First-principles data

Compound, Symmetry, Case, Theory, Remark, Result, experiment
Cd6S2Se3Te, Cm, "As substituting for Se (site 2 of 3), 1 in 9", DFT-r2SCAN, doubtful, net spin magnetization integrated over the cell 0.266 Bohr magnetons; largest on-site spin moment 0.031 Bohr magnetons, -
trigonal ordered HgS0.25Se0.75, P3m1, "point defect P(S), site fraction 1/4", DFT-r2SCAN, -, length of lattice vector a 4.311 Å; unit cell dimension c 14.26 Å; ⟨d⟩ from the doped site to its 4 NNs 2.463 Å; ΔV/V (per-atom volumes) -0.482 %, -
monoclinic Al5Fe, P2_1/m, "point defect Fe(i)^{0}, Fe-rich case, periodic cell with 36 atoms", AM05, doubtful: it includes the strain energy of another functional's geometry, energy of formation 0.5 eV, -
Bi2F12Zn, -, "point defect O(F) (site 2 of 6) in a sheet, 8.33% O doping", DFT-r2SCAN, -, ionization potential (IP) 10.2 eV, -
cubic PtTi3, Pm-3n, "point defect Ni(Pt), site fraction 1/8", DFT-r2SCAN, -, N(E) within ~0.4 eV of EF 1.173 states/eV per atom, -
PbSn5Se2S4, C2, -, mBEEF, -, average volume per atom 27 A^3/atom, -
trigonal CF2Y2, P-3m1, "(11-20) facet, film 9.1 angstroms in thickness", PET-MAD-S 1.6+D3(BJ) (machine-learned potential), -, specific surface energy 1.8 J m-2, -
Rh8Ni, I4/mmm, "(001) surface, 7.5 Å film", vdW-DF3-opt2, -, WF 5.4 eV, -
Ti2Sn, P63/mmc, "Ca substituting for Sn, 1 in 12", DFT-r2SCAN, "doubtful: the average over energy may be far from the value at the Fermi level itself, and can even change the other way", N(E) within ~0.4 eV of EF 0.874 states/eV per atom, -
BiTaO4, Cm, -, DFT-PBEsol, -, calculated band gap 2.8 eV, "BiTaO4 (P-1): band gap 2.77 eV (powder, UV-visible diffuse reflectance)"
TlNbOBr4, C2, -, optB88-vdW, -, calculated minimum direct band gap 1.312 eV, -
tetragonal ordered In0.25Ga0.25Al0.5P, I-42m, "(100) facet, film 5.6 angstroms in thickness", DFT-r2SCAN, -, ionization potential (IP) 5.5 eV, -